CeNi2Al3 (P6/mmm); r2SCAN (remark: in its own antiferromagnetic order); net magnetic moment μ 0.00 μB/atom
Pd2ZrSn (Fm-3m); vdW-DF-cx; E_f -0.77 eV atom⁻¹
Be3Al2Si6O18 (P6/mcc); HSE06+D3; V/N 11.5 Å³ per atom [experimental value: volume 11.63 Å³/atom (diffraction)]
hcp Sc (P63/mmc); revPBE; cell length a 3.335 angstrom; c-axis lattice parameter 5.282 angstrom [experimental value: a = 3.31, c = 5.26 Å (hcp, 298 K)]
hexagonal GaN; vdW-DF-cx; V/N 11.5 Å³ per atom [experimental value: volume 11.52 Å³/atom (diffraction)]
α-MnMoO4; revTPSS; spin magnetic moment of Mn 3.98 μ_B
perovskite KNiF3 (Pm-3m); PBE+D3; spin magnetic moment of Ni 1.55 μ_B [experimental value: ordered moment 2.2 μB (perovskite, for Ni)]
α-Sr; r2SCAN; longitudinal sound speed c_l 2.62 km/s; transverse speed of sound 1.32 km/s; Θ_D 112 K [experimental value: longitudinal speed of sound 2.7 km/s, transverse speed of sound 1520 m/s, Debye temperature 147 K (compiled low-temperature limit)]